Sr₃Au₂ (R-3, rhombohedral)
functional: r²SCAN
enthalpy of formation: -0.69 eV atom⁻¹

CoNi₃Si₈ (Pm-3m, cubic)
functional: r²SCAN
enthalpy of formation: -0.40 eV atom⁻¹

Zn₂₄Ga₂₃SbO₂₄N₂₄ (Cm, monoclinic)
functional: r²SCAN
enthalpy of formation: -1.05 eV atom⁻¹

Rb₂Ca(CO₃)₂ (R-3m, rhombohedral)
functional: r²SCAN+rVV10
enthalpy of formation: -2.21 eV atom⁻¹

SrTa₂Ir₂ (I4/mmm, tetragonal)
functional: r²SCAN
enthalpy of formation: -0.54 eV atom⁻¹

In₇V₈SbO₂₈ (C2, monoclinic)
functional: r²SCAN+U
enthalpy of formation: -2.17 eV atom⁻¹

CsCl-type LaZn (Pm-3m, cubic)
functional: r²SCAN+rVV10
enthalpy of formation: -0.32 eV atom⁻¹
expt.: formation enthalpy = -60 kJ/mol (give or take 0.053, at 298 K, by solution calorimetry in tin)

SrCa₄O₅ (C2/m, monoclinic)
functional: HSE06
enthalpy of formation: -2.93 eV atom⁻¹

Cu₃Sn (P6₃/mmc, hexagonal)
functional: r²SCAN+rVV10
enthalpy of formation: 0.01 eV atom⁻¹
expt.: Cu3Sn (phase not stated): formation enthalpy = -8 kcal/mol (298 K)

In₃VO₆ (Ia-3, cubic)
functional: HSE06
enthalpy of formation: -1.89 eV atom⁻¹

MgZrCl6 (P-31c)
functional: r²SCAN+rVV10
enthalpy of formation: -2.20 eV atom⁻¹

Mn4Co5Ga (P4/mmm)
functional: r²SCAN
enthalpy of formation: -0.14 eV atom⁻¹